{"compound": "Cr3MnSn2", "space_group": "P4mm", "method": "HSE06 hybrid DFT", "energy of formation [eV/atom]": 1.17}
{"compound": "MgSnSe3", "space_group": "R-3", "method": "PET-OMat-S (machine-learned potential)", "energy of formation [eV/atom]": -0.63}
{"compound": "Nb2CSb MAX phase", "space_group": "P63/mmc", "method": "OFR2", "energy of formation [eV/atom]": -0.51}
{"compound": "SnCaLi₂Te₂Se₂", "space_group": "Fmm2", "method": "TM", "energy of formation [eV/atom]": -0.99}
{"compound": "Pb₃MgS₂Se₂", "space_group": "R3̄m", "method": "PET-OMAD-S (machine-learned potential)", "energy of formation [eV/atom]": -0.72}
{"compound": "Al₅Co₄Ta", "space_group": "P4/mmm", "method": "DFT (PBEsol)", "energy of formation [eV/atom]": -0.54}
{"compound": "Cd₄K₂RbCsAs₄", "space_group": "C2/m", "method": "GAM", "energy of formation [eV/atom]": -0.24}
{"compound": "In₃TlH₄S₄", "space_group": "P1", "method": "SOGGA", "remark": "doubtful: it includes the strain energy of another functional's geometry", "energy of formation [eV/atom]": -0.25}
{"compound": "Ti6HfTa2In3", "space_group": "Cmmm", "method": "DFT (PBEsol)", "energy of formation [eV/atom]": -0.14}
{"compound": "GaS", "space_group": "Fmm2", "lab value": "GaS (P63/mmc): formation enthalpy -210 kJ/mol (298 K)", "method": "DFT-LDA", "energy of formation [eV/atom]": -0.77}
{"compound": "Y2VAu3", "space_group": "R-3m", "method": "DFT (PBEsol)", "energy of formation [eV/atom]": -0.42}
{"compound": "Ta3Ge2Si4", "space_group": "C222", "method": "DFT (PBEsol)", "energy of formation [eV/atom]": -0.48}
{"compound": "CdPdAu6", "space_group": "I4/mmm", "method": "PET-MAD-S 1.6 (machine-learned potential)", "energy of formation [eV/atom]": -0.14}
{"compound": "HgCu₂GeSe₃Te", "space_group": "Cm", "method": "HSE06 hybrid DFT", "energy of formation [eV/atom]": -0.32}
{"compound": "Mn3FeNi2Ge2", "space_group": "Fmmm", "method": "MACE-MPA-0 (machine-learned potential)", "energy of formation [eV/atom]": -0.14}
{"compound": "Hg₂CuBS₄", "space_group": "I4̄", "method": "DFT (PBEsol)", "energy of formation [eV/atom]": -0.29}
{"compound": "TiW3", "space_group": "Immm", "method": "HSE06 hybrid DFT", "remark": "doubtful: it includes the strain energy of another functional's geometry", "energy of formation [eV/atom]": -0.03}
{"compound": "L21 AlCo₂Ta", "method": "BLYP", "energy of formation [eV/atom]": -0.47}
{"compound": "CuIr", "space_group": "P4/nmm", "method": "PET-OMAD-S (machine-learned potential)", "energy of formation [eV/atom]": 0.05}
{"compound": "AuLiSrGeS₂Se₂", "space_group": "P1", "method": "DFT (PBEsol)", "energy of formation [eV/atom]": -0.91}
{"compound": "InSbS₂", "space_group": "P4/mmm", "method": "MS-B86bl", "energy of formation [eV/atom]": -0.05}
{"compound": "CsRbSF6", "space_group": "P3m1", "method": "PET-MAD-S 1.6 (machine-learned potential)", "energy of formation [eV/atom]": -2.29}
{"compound": "ZrYC₂", "space_group": "P4/mmm", "method": "HSE06 hybrid DFT", "remark": "doubtful: it includes the strain energy of another functional's geometry", "energy of formation [eV/atom]": -0.40}
{"compound": "Ag₃Pd₂Mg₃", "space_group": "P6̄2m", "method": "HSE06 hybrid DFT", "remark": "doubtful: it includes the strain energy of another functional's geometry", "energy of formation [eV/atom]": -0.45}
{"compound": "ZrSc₃", "space_group": "Pm3̄m", "method": "rev-vdW-DF2", "energy of formation [eV/atom]": 0.03}
{"compound": "InZnLaMg", "space_group": "F4̄3m", "method": "r2SCAN meta-GGA", "energy of formation [eV/atom]": -0.39}
{"compound": "PbZnAuCuSe₄", "space_group": "I4̄", "method": "PET-MAD-S 1.6 (machine-learned potential)", "energy of formation [eV/atom]": -0.31}
{"compound": "InTe", "space_group": "R3̄m", "lab value": "InTe (I4/mcm): formation enthalpy -71.2 kJ/mol (298.15 K, direct synthesis in a calorimetric bomb)", "method": "DFT-LDA", "remark": "doubtful: it includes the strain energy of another functional's geometry", "energy of formation [eV/atom]": -0.27}
{"compound": "NaK₂AsBr₂Cl₄", "space_group": "I4/mmm", "method": "PET-MAD-S 1.6 (machine-learned potential)", "energy of formation [eV/atom]": -1.56}
{"compound": "Ag₂LaKI₆", "space_group": "R3", "method": "DFT (PBEsol)", "energy of formation [eV/atom]": -1.11}
{"compound": "BiZnTi", "space_group": "I4/mmm", "method": "DFT (PBEsol)", "energy of formation [eV/atom]": -0.20}
{"compound": "Sn₂Rb₂PSb", "space_group": "P3m1", "method": "r2SCAN meta-GGA", "energy of formation [eV/atom]": -0.40}